MACE-MPA-0 (machine-learned potential) run on ordered Sn0.5Si0.5S2 (space group P2, #3) finished: isotropic shear modulus μ (Hill approximation) = 6.50 GPa, E_Hill = 17.73 GPa, Poisson's ratio (Voigt–Reuss–Hill average) = 0.364, longitudinal wave speed cL in a polycrystal = 3.216 km s⁻¹, vt (polycrystal) = 1.488 km s⁻¹, elastic-constant Debye temperature TD = 168.6 K
PBE run on GaAlNAs (space group R3m, #160) finished: lattice parameter a = 3.624 angstrom, unit-cell parameter c = 18.08 angstrom, mass density = 4.496 g/cm^3, mean nearest-neighbour (NN) spacing = 2.077 angstrom
SevenNet-l3i5 (machine-learned potential) run on MgCdZnO3 (space group P-3m1, #164), P-3m1 atomic arrangement with 33% mixed pairs finished: B0 = 149 GPa
PBEsol run on SrTiSn2Si2 (space group Amm2, #38) finished: formation energy = 0.0 eV per atom
GFN1-xTB (tight binding) run on GaB4As5 (space group R3m) finished: DOS near EF (about ±0.2 eV) = 0.077 states/eV per atom
HSE06 run on PbCl2, sheet finished: E_vac − E_CBM = 3.9 eV
PBEsol run on Ga2InP3 (space group P3m1, #156) finished: cell volume per atom = 22 Å3/atom
HSE06 run on Pb3ZrTi2O9 (space group Pm, #6), uniaxially strained by -0.5% along [010] finished: calculated Eg^dir = 3.531 eV
PBE run on Mn3Fe3Sn2N2 (space group P-4m2, #115) finished: magnetic moment per atom = 1.1 μB per atom
SevenNet-0 (machine-learned potential) run on Sb2POCl (space group P4/nmm, #129) finished: formation energy = -0.7 eV per atom
PBE run on Rb2TiF6 (rubidium hexafluorotitanate) (space group P-3m1, #164) finished: cell volume per atom = 17 Å3/atom
r2SCAN run on α-molybdenum disilicide (space group I4/mmm, #139), (110) biaxial strain, ε = +1.5% finished: calculated E_gap = 0.0 eV
PBEsol run on ZrN (space group P63/mmc), -0.5% uniaxial strain along [0001] finished: ⟨ε⊥⟩ = 0.109 %
LAK run on Si2C3 (space group I-4m2, #119), uniaxially strained by -2.4% along [001] finished: conduction-band effective mass = 0.35 m0
PBE+U run on PbTiO3 (lead titanium oxide) (space group R3m, #160) finished: cell volume per atom = 13 Å3/atom; vs measured: PbTiO3 (P4mm): volume 12.62 Å³/atom (298 K, diffraction)
PBEsol run on ordered Hf0.5Ti0.5NbO4 (space group Cmm2, #35), uniaxially strained by -1.5% along [001] finished: lattice parameter a = 6.768 angstrom, lattice parameter b = 6.765 angstrom, unit-cell parameter c = 6.034 angstrom, mass density = 6.493 g/cm^3, mean nearest-neighbour (NN) spacing = 2.009 angstrom, distance from hafnium to the closest atom in its first coordination shell = 2.063 angstrom
PBE run on Cs2RbPb3I9 (space group P-3m1, #164) finished: lattice parameter a = 9.029 angstrom, unit-cell parameter c = 11.05 angstrom, mass density = 4.500 g/cm^3, mean nearest-neighbour (NN) spacing = 3.445 angstrom
GFN1-xTB (tight binding) run on W3S4Se2, freestanding sheet, uniaxial Δa/a0 = -3%, with a the shortest lattice vector finished: strain energy = 10.39 meV atom⁻¹, in-plane uniaxial stress (+ tensile, − compressive) = -3.850 N/m
PET-OMAD-S (machine-learned potential) run on CuGaS2 (copper gallium disulfide) (space group P3m1, #156) finished: isotropic shear modulus μ (Hill approximation) = 26.32 GPa, E_Hill = 70.91 GPa, elastic stiffness c11 = 112.5 GPa, elastic stiffness c12 = 69.73 GPa, elastic stiffness c13 = 45.06 GPa, elastic stiffness c33 = 152.2 GPa
PBE0@PBE run on Ba2OBr2 (space group Ibam, #72) finished: calculated E_gap = 5.1 eV
LDA (VWN) run on CsCl-type CoFe, pressurized to 3 GPa finished: magnetic moment per atom = 2.2 μB per atom; vs measured: CoFe (CsCl type (B2), Pm-3m) at ambient pressure: saturation moment per atom 2.35 μB (atomically ordered)
rSCAN run on calcite-type ferric borate (space group R-3c, #167), AFM stacking of FM (0001) layers (remark: doubtful: it includes the strain energy of another functional's geometry) finished: E − EFM (reference started ferromagnetic) = -175.6 meV per Fe atom
LDA run on Ag3PbP7 (space group P21/m) finished: calculated Eg^dir = 0.358 eV
MACE-MPA-0 (machine-learned potential) run on Na2LiSbO4 (space group P-6m2, #187), (0001) biaxial strain, ε = +1% finished: strain energy = 1.338 meV atom⁻¹, mean in-plane stress σ∥ (positive = tensile) = 1.556 GPa
PBE run on VNbO4 (space group Cmmm), +2% uniaxial strain along [010] finished: magnetic moment per atom = 0.3 μB per atom
MACE-MPA-0 (machine-learned potential) run on SrBi2O6 (space group P-31m, #162), +3% strain along [0001], no Poisson relaxation (remark: without LO-TO splitting) finished: ω_max(Γ) = 573 cm^-1
SevenNet-0 (machine-learned potential) run on HfSiCSn (space group R3m, #160) (remark: doubtful: it includes the strain energy of another functional's geometry) finished: formation energy = 0.3 eV per atom
PBE run on PdPt5GeSi5 (space group Pm, #6) finished: mass density = 11.90 g/cm^3, mean nearest-neighbour (NN) spacing = 2.464 angstrom, lattice parameter a = 6.087 angstrom, lattice parameter b = 3.479 angstrom, unit-cell parameter c = 8.536 angstrom, angle β between the conventional lattice vectors a and c = 91.32 °
PBEsol run on TiSiO4 (titanium orthosilicate) (space group P2, #3), ε_biax = +3% in the (100) plane, all other strains zero finished: strain energy = 3.299 meV atom⁻¹, mean in-plane stress σ∥ (positive = tensile) = 1.930 GPa
CHGNet 0.3.0 (machine-learned potential) run on ordered MgS0.5Se0.5 (space group P-4m2, #115) finished: cell volume per atom = 25 Å3/atom
SCAN run on HfTa2Ge6 (space group C222), -2% biaxial strain in the (100) plane finished: DOS near EF (about ±0.2 eV) = 0.240 states/eV per atom
SevenNet-0 (machine-learned potential) run on Mg2ZnO3 (space group I4/mmm, #139), uniaxially strained by +1.6% along [100] finished: frequency of the lowest Γ-point optical mode (negative values denote imaginary frequencies) = 147.9 cm^-1